HSE06 predicts that tetragonal Ca3BN3 [P4/mmm] has a calculated band gap of 1.3 eV.
HSE06 predicts that LuBiO3 [Pnma] has a calculated band gap of 4.0 eV.
r²SCAN predicts that tetragonal Os2Re2EuB4 [P-4] has a calculated band gap of 0.0 eV.
HSE06 predicts that orthorhombic WTaTlO6 [Ima2] has a calculated band gap of 4.8 eV.
HSE06 predicts that orthorhombic LuLi3F6 [Cmc2_1] has a calculated band gap of 8.8 eV.
r2SCAN+rVV10 gives Cs2Ag3F6 [C2/m] a calculated band gap of 0.0 eV.
r²SCAN predicts that monoclinic NiEuGe [P2_1/c] has a calculated band gap of 0.0 eV.
HSE06 gives hexagonal germanium(II) iodide [P6_3mc] a calculated band gap of 2.6 eV. In the lab, GeI2 (P-3m1) shows a band gap of 2.59 eV (optical measurement).
PBE gives Re3S3I2Cl [P-1] a calculated band gap of 1.6 eV.
HSE06+D3 predicts that hexagonal Hg3AsSe4Br [P6_3mc] has a calculated band gap of 1.8 eV. In the lab, Hg3AsSe4Br (P63mc) shows a band gap of 2.1 eV (optical absorption).
r2SCAN+U gives monoclinic Cr2NaF6 [P2_1] a calculated band gap of 0.7 eV.
DD-r2SCANH with spin-orbit coupling gives YOI [P4/nmm] a calculated band gap of 5.0 eV.
DD-r2SCANH with spin-orbit coupling predicts that tetragonal zinc aluminum selenide [I-4] has a calculated band gap of 3.8 eV. In experiments on it, the band gap is 3.68 eV (single crystal, 10 K, direct, from A exciton series limit, E||c, excitonic reflection spectra).
r²SCAN gives hexagonal ordered Ba0.5Sr0.5O [P-6m2] a calculated band gap of 3.2 eV.
GW (G0W0 from r2SCAN) gives monoclinic AcAsOSe2 [P2_1/m] a calculated band gap of 0.7 eV.
HSE06 gives rhombohedral rubidium hexafluoroarsenate(V) [R-3] a calculated band gap of 8.2 eV.
HSE06 predicts that hexagonal dilithium oxide [P-62m] has a calculated band gap of 7.0 eV. Measurements on Li2O (Fm-3m) find an optical gap of 6.6 eV (optical absorption).
r²SCAN predicts that cubic Hf3MgH8 [Pm-3m] has a calculated band gap of 0.0 eV.
r²SCAN predicts that A15 SnTa3 has a calculated band gap of 0.0 eV. Measurements on it find a band gap of 0 eV (A15, a metal, no gap).
HSE06 predicts that orthorhombic InCu3BaS4 [Ama2] has a calculated band gap of 2.0 eV. As measured, InCu3BaS4 (Ama2) has a band gap of 2.02 eV (UV-vis diffuse reflectance).
r2SCAN+rVV10 predicts that monoclinic AlPd2LiO6 [C2/m] has a calculated band gap of 2.1 eV.
HSE06 gives rhombohedral TaZn2N3 [R-3m] a calculated band gap of 0.9 eV. In the lab, TaZn2N3 (alloy, P63mc) shows a band gap of 2.4 eV (film, UV-Vis absorption).
HSE06 predicts that SrCuSeF [P4/nmm] has a calculated band gap of 2.5 eV. In experiments on SrCuSeF (P4/nmm), the band gap is 2.8 eV (film, UV-vis-NIR optical transmission).
HSE06 gives Cs2Pb3S4 [Ibam] a calculated band gap of 1.7 eV.